hexagonal AlBNP in P-6m2, hexagonal, (0001) in-plane biaxial strain of -0.75%; PBE+D3(BJ); lattice constant a 3.137 Å; lattice constant c 6.490 Å; density 2.485 g/cm³; mean distance to the nearest neighbour 1.811 Å; shortest distance from N to its first shell of neighbours 1.811 Å; longest distance from N to its first shell of neighbours 1.811 Å
cubic perovskite O3PbSn in Pm-3m, cubic, using the CaSnO3 cell parameters; PBE (remark: doubtful); hole mass (harmonic mean over directions) 1.436 m_e
rhombohedral HfN5Ti2Zr2 in R3m, rhombohedral, (0001) in-plane biaxial strain of -1.5%; PBEsol; volume 10.5 Å³/atom
orthorhombic GeO4Si in Imm2, orthorhombic, pressure: 5 GPa; GLLB-SC; calculated smallest direct gap 7.683 eV
Mo2SSe3, atomically thin sheet, biaxial in-plane strain ε = -1.5%; PBEsol (remark: doubtful); electron effective mass 0.91 m_e
trigonal MgS6Zn5 in P3m1, trigonal; LDA; volume 19.2 Å³/atom
monoclinic Ge2N4Si in P21/m, monoclinic, (001) in-plane biaxial strain of -0.75%; PBEsol; lattice constant a 7.819 Å; lattice constant b 2.999 Å; lattice constant c 7.930 Å; density 4.694 g/cm³; mean distance to the nearest neighbour 1.773 Å; shortest distance from N to its first shell of neighbours 1.730 Å
orthorhombic HfNTi in Pmn21, orthorhombic, (010) in-plane biaxial strain of +1.2%; PBEsol; longest distance from Hf to its first shell of neighbours 2.214 Å; strain normal to the (010) plane -1.386 %
orthorhombic O3Te3W2 in Cmm2, orthorhombic, pressure: 4 GPa; r²SCAN; lattice constant a 7.370 Å; lattice constant b 9.956 Å; lattice constant c 5.298 Å; density 6.821 g/cm³; mean distance to the nearest neighbour 2.118 Å; mean distance from the Te site to its first shell of neighbours 2.672 Å
wurtzite GeSi in P63mc, hexagonal, pressure: 4 GPa; HSE06@PBE; calculated band gap 0.85 eV [observed: Si0.5Ge0.5 (alloy, amorphous): optical gap 1.43 eV (film, hydrogenated a-Si,Ge:H, about 50 at.% Ge, magnetron sputtered, Tauc plot)]
tetragonal Ge3Si in P-4m2, tetragonal, (001) in-plane biaxial strain of +1.2%; Tersoff (force field); volume 22.3 Å³/atom
alpha-W2C in P-3m1; PBEsol; volume 12.3 Å³/atom
monoclinic HgO7Zn6 in C2/m, monoclinic; PBE; volume 11.2 Å³/atom
trigonal AuO2Sb in P3m1, trigonal; PBEsol+D3(BJ) (remark: doubtful); electron effective mass 0.90 m_e
rock-salt NV; LDA; bulk modulus 365 GPa [observed: NV (Fm-3m): bulk modulus 267.7 GPa (film, from elastic constants measured by line-focus acoustic microscopy)]
In2GaAlS6 in P-6m2, at 1 GPa; LAK; calculated band gap 1.35 eV
CrFeGa2 in P4/mmm, +0.8% uniaxial strain along [110]; PBE; volume 13.4 Å³/atom
monoclinic Ga3NP2 in Cc, monoclinic, under uniaxial strain of +3% in the [100] direction; HSE06@PBE; calculated smallest direct gap 1.748 eV
GaAl3N4 in P-4m2; CHGNet 0.3.0 (machine-learned potential); lowest optical phonon at the zone centre (negative if imaginary) 154.9 cm⁻¹
hexagonal InO3Sc in P63/mmc, hexagonal; PBE0; calculated band gap 4.42 eV
orthorhombic AsI4Tl in Cmmm, orthorhombic; PBEsol (remark: without LO-TO splitting); highest zone-center phonon 178 cm-1
tetragonal GeIScSe2 in I-4m2, tetragonal; RPBE+SOC; volume 32.4 Å³/atom
monoclinic HNaO, +1.6% strain along the [001] axis, no transverse cell relaxation; LDA; calculated smallest direct gap 2.544 eV
trigonal CPbSiSn in P3m1, trigonal, pressure: 8 GPa; rev-vdW-DF2; volume 18.5 Å³/atom